Computed values

At the WC level, Hf4PtSi3 [Pm] (+4.5% biaxial strain in the (001) plane) shows a calculated band gap of 0.00 eV.
According to DFT-HSE06, GaAs has a calculated band gap of 1.03 eV. In experiments on it, the band gap is 1.4 eV (300 K).
At the HSE06@PBE level, AgGaS2 [I-42d, #122] (lattice fixed to that of AgGaSe2) shows a calculated band gap of 1.80 eV. In the lab, unstrained AgGaS2 (I-42d) shows a band gap of 2.56 eV.
At the r²SCANh level, GaS [R-3m, #166] (ε_biax = -1.2% in the (0001) plane) shows a calculated band gap of 2.43 eV. In the lab, GaS (3-layer polytype, R-3m) shows a band gap of 2.55 eV (film, room-temperature photoluminescence).
At the HSE06@PBE level, ordered Ga0.25Al0.75N [Pmc21, #26] (Pmc21 ordered phase, 33% dissimilar pairs) shows a calculated band gap of 4.65 eV. Measurements on Ga0.25Al0.75N (alloy, wurtzite, P63mc) find a band gap of 5.25 eV (film, 300 K, deep-UV photoluminescence).
According to revTPSS, 1T-SnSe2 [P-3m1, #164] (uniaxial strain ∥ [1-100]: -2%) has a calculated band gap of 0.30 eV. In the lab, unstrained SnSe2 (P-3m1) shows a band gap of 1.05 eV (approximate value).
At the vdW-DF-cx level, AgGa [Pm-3m, #221] (lattice fixed to that of IrGa) shows a calculated band gap of 0.00 eV.
According to DFT-r2SCAN, anatase TiO2 [I41/amd, #141] has a calculated band gap of 2.56 eV. Measurements on it find a band gap of 3.2 eV (anatase).
At the DFT (LDA) level, CdZnPBr [R3m] shows a calculated band gap of 0.00 eV.
According to DFT-HSE06, a freestanding sheet of ordered InSe0.5S0.5 (under an in-plane biaxial strain of +2.4%) has a calculated band gap of 2.27 eV.
According to DFT-r2SCAN, La2AlTaO7 [Cmmm, #65] has a calculated band gap of 1.22 eV.
According to DFT-PBEsol, SnSi6C7 [R3m, #160] (ε_biax = -1% in the (0001) plane) has a calculated band gap of 0.41 eV.
According to DFT-r2SCAN, LuNi2 Laves phase (uniaxial strain ∥ [001]: -0.8%) has a calculated band gap of 0.00 eV.
According to DFT-PBEsol, Zn3In [Pm-3m, #221] has a calculated band gap of 0.00 eV.
At the PBE0@PBE level, MgAg6Cl8 [Fm-3m] (-1.6% biaxial strain in the (110) plane) shows a calculated band gap of 3.33 eV.
At the rev-vdW-DF2 level, ordered Sb2Se1.5Te1.5 [C2/m, #12] (at a pressure of 3 GPa) shows a calculated band gap of 0.00 eV. In experiments on Sb2Se1.5Te1.5 (alloy) at ambient pressure, the optical gap is 0.09 eV (optical properties).
At the WC level, Sr3VMoO7 [I4mm, #107] shows a calculated band gap of 0.00 eV.
At the HSE06@PBE level, a freestanding sheet of ordered W0.5Mo0.5Se2 (uniaxial strain εyy = +0.75%, y in-plane and ⊥ shortest lattice vector) shows a calculated band gap of 2.08 eV.
At the DFT-HSE06 level, LaCuOSe [P4/nmm, #129] shows a calculated band gap of 2.77 eV. In experiments on it, the band gap is 2.8 eV (direct).
At the HSE06@PBE level, ZrSnHf2Si4O16 [Immm, #71] shows a calculated band gap of 4.03 eV.
At the PBE0 level, ordered AlP0.25Sb0.25As0.5 [I-4, #82] shows a calculated band gap of 2.36 eV.
At the DFT (LDA) level, RhPd [P4/mmm, #123] (uniaxial strain ∥ [110]: -2.4%) shows a calculated band gap of 0.00 eV.
According to DFT-PBE, Pb2V2Te5 [P-3m1, #164] has a calculated band gap of 0.00 eV.
At the DFT-HSE06 level, PbGeCO6 [P2] (at 7.5 GPa) shows a calculated band gap of 2.37 eV.
According to DFT-PBEsol, InGa2Al3N6 [P3m1] has a calculated band gap of 1.20 eV.
According to HSEsol, InAlBN3 [P3m1] (on the lattice of GaAlBN3) has a calculated band gap of 2.77 eV.
According to HSE06@PBE, NaS [P-62m] (at 6 GPa) has a calculated band gap of 1.77 eV.
At the HSE06@PBE level, Ge2BiGaS5 [P3m1] shows a calculated band gap of 0.74 eV.
At the PBEsol+D3 level, monoclinic In2Ge2O7 (at a pressure of 15 GPa) shows a calculated band gap of 2.46 eV. In experiments on In2Ge2O7 (C2/m) at ambient pressure, the band gap is 4.43 eV.
At the DFT-PBEsol level, rutile WO2 [P42/mnm] shows a calculated band gap of 0.00 eV.
At the PBE0@PBE level, WO3 [Cmcm, #63] (uniaxial strain ∥ [001]: +1.2%) shows a calculated band gap of 3.46 eV. When unstrained WO3 (monoclinic, P21/c) is measured, the band gap is 2.8 eV.
According to DFT-HSE06, BaCl2 [P-3m1] has a calculated band gap of 6.26 eV.